Computed values

[optB88-vdW] Co2Al5 (C2/m), (100) surface, 12.6 Å film: calculated band gap = 0.00 eV
[AM05] tetragonal HfO2(100) surface, 5.4 Å thick film: calculated lowest direct bandgap = 2.683 eV; vs observed: bulk HfO2 (monoclinic, P21/c): smallest direct gap = 5.61 eV (powder, 300 K, diffuse reflectance)
[PET-OMAD-S+D3(BJ) (machine-learned potential)] cubic perovskite SrSnO3: vL (polycrystal) = 6.675 km s⁻¹, isotropic aggregate VS = 3.860 km s⁻¹, ΘD (elastic) = 540.9 K
[PBE] Bi3SbTe6, sheet: a-axis lattice constant = 4.398 Å, b = 7.626 Å, geometric thickness (center to center of the outermost atoms) = 7.556 Å